Simulation summary

- Ba3TaTi2O9 (space group P4/mmm), +1.12% shear strain between [100] and [001]: r2SCAN meta-GGA (remark: doubtful) DOS within ~0.4 eV of EF 0.193 states/eV per atom
- CuAgCr2Ti2S8 (space group Imm2, orthorhombic), +1% uniaxial strain along [100]: r2SCAN meta-GGA mean atomic volume 18 Å^3/atom
- HfZrSe4 (space group P-3m1, trigonal), +2% biaxial strain in the (0001) plane: GW (G0W0@PBE) computed direct gap Eg,dir 1.617 eV
- K3CrF6 (space group Fm-3m, cubic): PBE+U mean atomic volume 18 Å^3/atom
- 4H-silicon carbide: SCAN computed band gap Eg 2.6 eV [measured: band gap 3.26 eV (4H, 300 K)]
- Ge3Si3N8 (space group Pm, monoclinic), +0.8% biaxial strain in the (010) plane: HSE06@PBE computed band gap Eg 4.7 eV
- wurtzite cadmium telluride (space group P63mc, hexagonal), -1% uniaxial strain along [1-100]: DFT (PBEsol) mh* (harmonic average over directions) 0.166 mₑ, ΔE vs. the undeformed cell 0.458 meV/atom, applied uniaxial stress (σ > 0 for tension) -0.391 GPa [measured: unstrained CdTe (F-43m): hole mass 0.72 m_e]
- nickel thiophosphate (space group C2/m, monoclinic): DFT (PBE) magnetic moment 0.0 μ_B/atom
- PtSe2, sheet: HSE06@PBE computed band gap Eg 1.9 eV
- InB2P3 (space group R3, rhombohedral): DFT (PBEsol) computed direct gap Eg,dir 0.684 eV
- Th2Sn3Bi3 (space group R-3m, rhombohedral), +3% uniaxial strain along [0001]: DFT (PBEsol) mean atomic volume 28 Å^3/atom
- TaVCN (space group Pmm2), at 4 GPa: DFT (PBE) DOS within ~0.2 eV of EF 0.715 states/eV per atom, average vF 2.651 10⁵ m/s
- CuTe2I (space group P21/c): PBE+D3(BJ) computed direct gap Eg,dir 0.750 eV [measured: optical gap 1.2 eV (single crystal, 298 K, spectral reflectance)]
- MgCd2HgO4 (space group R3m, rhombohedral): DFT (PBEsol) mean atomic volume 15 Å^3/atom
- AgCu2Sn (space group Amm2, orthorhombic), +0.75% biaxial strain in the (100) plane: DFT (PBEsol) (remark: doubtful) out-of-plane strain ε⊥ for the (100) orientation -0.923 %
- RuPtMn2 (space group F-43m, cubic): DFT (PBEsol) (remark: not the ground state; doubtful) mean atomic volume 13 Å^3/atom
- Mn4FeGaO7 (space group P63/mmc, hexagonal): r2SCAN meta-GGA largest single-site spin moment (m_max) 4.450 μB
- gallium antimonide (space group Immm, orthorhombic): DFT-LDA DOS within ~0.2 eV of EF 0.384 states/eV per atom, average vF 12.32 10⁵ m/s, total energy per atom referenced to the wurtzite (B4) structure 137.2 meV/atom
- TiPBr (space group P-6m2, hexagonal), +1.5% biaxial strain in the (0001) plane: rVV10 out-of-plane strain ε⊥ for the (0001) orientation -0.658 %
- RbScF4 (space group P4/mbm, tetragonal): DFT (PBE) softest optical mode frequency at q = 0 (negative if unstable) -58.12 1/cm, average ε∞ 2.189, orientationally averaged refractive index in the long-wavelength limit 1.480, linear birefringence (e-ray index minus o-ray index) 0.013
- InGa3As4 (space group P-43m, cubic): r2SCAN+D4 softest optical mode frequency at q = 0 (negative if unstable) 65.56 1/cm
- La2MnAlO6 (space group P4/mmm, tetragonal), at 8 GPa: vdW-DF-cx computed band gap Eg 0.0 eV
- NaTaSO2 (space group P4/mmm, tetragonal), +2% biaxial strain in the (110) plane, other dimensions held: GW (G0W0@PBE) computed direct gap Eg,dir 2.329 eV
- CaCo4O8 (space group R-3m, rhombohedral), +2% uniaxial strain along [0001], other dimensions held: DFT (PBEsol) largest single-site spin moment (m_max) 0.418 μB, ΔE vs. the undeformed cell 1.525 meV/atom, applied uniaxial stress (σ > 0 for tension) 2.190 GPa
- VSnS4 (space group Cmmm): DFT (PBE) DOS within ~0.2 eV of EF 0.366 states/eV per atom, spin polarization ratio near the Fermi energy 67.59 %, largest single-site spin moment (m_max) 1.106 μB
- chromium sulfur bromide, two-dimensional (2D) nanosheet: r2SCAN meta-GGA ionization energy 6.6 eV
- MnP-type nickel monosilicide, at 3 GPa: DFT (PBEsol) maximum first-shell bond length around nickel 2.639 Å, change in cell volume -1.588 %
- W2TeO9 (space group Imma, orthorhombic), Imma order with 67% unlike pairs: DFT-LDA (remark: doubtful) mh* (harmonic average over directions) 1.746 mₑ
- Na2SiO3 (space group Cmc21): DFT (PBEsol) mean atomic volume 13 Å^3/atom [measured: volume 12.58 Å³/atom (diffraction)]
- TaWTe4, two-dimensional (2D) nanosheet, -1% biaxial strain in its plane: LDA+SOC DOS within ~0.2 eV of EF 0.628 states/eV per atom
- TiZr2Ta5Si4 (space group Cmm2), -2% uniaxial strain along [010]: DFT (PBEsol) mean atomic volume 16 Å^3/atom
- SnSi2 (space group P3m1): LAK computed band gap Eg 0.5 eV